Calculated properties

HSE06@PBE predicts that 2H-tungsten ditelluride has a calculated Eg^dir of 1.507 eV. PBE predicts that a neutral O vacancy (next to 2 W) in WO3 (tungsten trioxide) in P4/nmm (32-atom supercell at -1% equibiaxial strain parallel to (001), O-rich growth conditions) (remark: doubtful: it includes the strain energy of another functional's geometry) has a formation enthalpy of 3.51 eV. SCAN predicts that neutral H in an interstitial position in GeSi11 in Pmm2 (in the silicon-rich limit, using a cell of 24 atoms) (remark: doubtful: it includes the strain energy of another functional's geometry) has a formation enthalpy of 1.48 eV. PET-MAD-S 1.6+D3(BJ) (machine-learned potential) predicts that TiSiO4 (titanium orthosilicate) in P321 has an average volume per atom of 18.0 Å^3/atom. r2SCAN gives TaNbO5 in Cm a calculated Eg of 2.58 eV. revPBE+D3(BJ) predicts that SnSiO4 in C222_1 has a calculated Eg of 3.06 eV. PBEsol predicts that vanadium substituting for Nb in TiNbCo4 in F-43m (site fraction 1/4) (remark: doubtful) has a cell spin magnetic moment of 4.542 μB and a maximum local spin moment of 0.305 μB. PBE+D3 predicts that the (11-20) face of NaBiS2 (sodium bismuth sulfide) in R-3m (6.0 Å thick film) has a calculated Eg of 0.50 eV. In the lab, NaBiS2 (alloy, Fm-3m) shows a band gap of 1.4 eV (nanostructure, optical absorption). PBEsol predicts that LaEuV2O8 in I-4m2 has a net magnetization of 0.50 μB/atom. SevenNet-0 (machine-learned potential) gives Ti4NbC2N3 in R3m a formation enthalpy of -1.33 eV atom⁻¹. PBE+D3 gives a neutral Zn vacancy (next to 3 S and 1 Te) in Zn2STe in R3m (28-atom simulation cell, with respect to the elemental phases) (remark: doubtful: it includes the strain energy of another functional's geometry) a formation enthalpy of 2.07 eV. LDA gives a fcc copper(110) slab (5.0 Å thick film) (remark: doubtful) an average DOS within approximately ±0.2 eV of the Fermi level of 0.342 states/eV per atom.